DFT results

We ran MACE-MPA-0 (machine-learned potential) on CaFeRhP2 [I-4m2] and found that its volume is 15.1 Å³/atom.
We ran WC on Sc6BC [P2/m, no. 10] ((001) plane strained biaxially by +1.6%) and found that its computed band gap is 0.00 eV.
We ran SevenNet-l3i5 (machine-learned potential) on Nb2Ti3Cu4 [P-3m1] and found that its volume is 15.0 Å³/atom.
When LiAlSiGeO6 [P2, no. 3] ((010) in-plane biaxial strain of +1%, no out-of-plane cell relaxation) is calculated with TASK, the hole mass (harmonic mean over directions) is 2.597 m_e.
When FeMnNi3 [Imm2, no. 44] is calculated with HSE03, the computed band gap is 0.00 eV.
When TaRe3S5Te3 [Pm] is calculated with r2SCAN+D3(BJ), the mean distance from the Re site to its first shell of neighbours is 2.401 Å.
We ran OFR2 on SnSiO4 [P4_122, no. 91] and found that its volume is 22.1 Å³/atom.
When MnCoPt6 [P4mm, no. 99] is calculated with MACE-MPA-0 (machine-learned potential), the shear modulus (Hill average) is 88.22 GPa, the Young's modulus (Hill average) is 235.6 GPa, the highest zone-centre vibration of the computed cell is 198.0 cm⁻¹, the Poisson's ratio (Hill average) is 0.335, the longitudinal speed of sound in a polycrystal is 4.472 km/s and the transverse speed of sound in a polycrystal is 2.226 km/s.
When C22H24S2 [P-1, no. 2] (2 GPa) is calculated with rVV10 (remark: doubtful), the hole mass (harmonic mean over directions) is 1.982 m_e.
When Ca2Au6In [Fm-3m, no. 225] is calculated with vdW-DF-cx (remark: doubtful: it includes the strain energy of another functional's geometry), the formation energy is -0.41 eV/atom.
When C26H26Cl2N2S3 [P-1, no. 2] is calculated with PBEsol+D3(BJ), the electron effective mass is 1.95 m_e.
When Mg2ScSbN4 [Pmn2_1, no. 31] is calculated with evGW@r2SCAN, the computed band gap is 4.12 eV.
When In4TeSeS2 [P1, no. 1] (Cm ordering, 30% unlike pairs) is calculated with rev-vdW-DF2, the computed band gap is 0.26 eV.
We ran DFT-r2SCAN on Hg2MgSeTe2 [P3m1, no. 156] (cell parameters taken from Hg2CdSeTe2) (remark: doubtful) and found that its computed band gap is 0.17 eV.
We ran DFT-r2SCAN on In3Ga2As5 [I-4m2] (on the lattice of In3Ga2Sb5) and found that its mean distance to the nearest neighbour is 2.745 Å and its mean distance from the As site to its 4 nearest neighbours is 2.769 Å.
Experimentally, TiPd3 (P63/mmc) has a formation enthalpy of -260 kJ/mol, or -0.6737 eV/atom (powder, direct synthesis calorimetry). When L12 TiPd3 is calculated with DFT-r2SCAN, the formation energy is -0.66 eV/atom.
We ran PET-OMat-S (machine-learned potential) on MgMnSi [P4/nmm, no. 129] (remark: without LO-TO splitting) and found that its highest zone-center phonon is 365 cm-1.
We ran r2SCAN+SOC on In4AlN3Sb2 [Cm] (remark: doubtful: it includes the strain energy of another functional's geometry) and found that its formation energy is -0.12 eV/atom.
When CaAgSb [Pnma] is calculated with DFT (LDA), the reflectance at 589 nm is 49.35 %, the refractive index at 589 nm is 4.618, the extinction coefficient at 589 nm is 2.215, the refractive index at 193 nm is 1.247 and the extinction coefficient at 193 nm is 1.808.
When Sn3In6Te11Se [Cm, no. 8] is calculated with r2SCAN+rVV10, the volume is 31.1 Å³/atom.
When LiICl2 [P6_3/mmc, no. 194] is calculated with DFT-r2SCAN, the electron effective mass is 0.56 m_e.
When Ca3Ga [P4/mmm, no. 123] is calculated with DFT-r2SCAN, the density of states within about 0.2 eV of the Fermi level is 0.739 states/eV per atom, the mean Fermi velocity is 4.545 10⁵ m/s, the shear modulus (Hill average) is 17.37 GPa, the Young's modulus (Hill average) is 42.34 GPa, the elastic constant C11 is 53.70 GPa and the elastic constant C12 is 5.37 GPa.
We ran SCAN on MnTiBr6 [R-3, no. 148] and found that its largest spin moment on one atom is 4.465 μB.
When LaPtSbO6 [P312, no. 149] is calculated with B3LYP, the computed smallest direct gap is 4.603 eV.
We ran r2SCAN+D3(BJ) on SbCl5 [P21/c] (at 3 GPa) and found that its lattice constant a is 9.149 Å, its lattice constant b is 11.18 Å, its lattice constant c is 11.64 Å, its density is 3.518 g/cm³, its mean distance to the nearest neighbour is 2.354 Å and its shortest distance from Cl to its first shell of neighbours is 2.304 Å.
We ran rev-vdW-DF2 on BiCl3 [Pmmn, no. 59] and found that its median energy of the optical transitions is 5.197 eV.
When LaFeGa5 [P4/mmm, no. 123] is calculated with PET-OMat-S (machine-learned potential) (remark: not the ground state), the formation energy is -0.37 eV/atom.
When Cu2AuIn4 [C2/m, no. 12] is calculated with DFT-PBEsol, the lowest optical phonon at the zone centre (negative if imaginary) is 63.68 cm⁻¹.
We ran r2SCAN-L on BaFeIrO6 [P312] (at 1.5 GPa) (remark: doubtful) and found that its largest spin moment on one atom is 1.914 μB.
We ran DFT (LDA) on ZrTi6C2N5 [Cm, no. 8] (uniaxial ε_[010] = -3%, ε⊥ = 0) and found that its density of states within about 0.4 eV of the Fermi level is 0.329 states/eV per atom.
We ran DFT-PBEsol on Co3Al3Si [R-3m, no. 166] and found that its bulk modulus is 173 GPa.
When LuMoO4 [I41/amd] is calculated with HISS, the largest spin moment on one atom is 0.452 μB.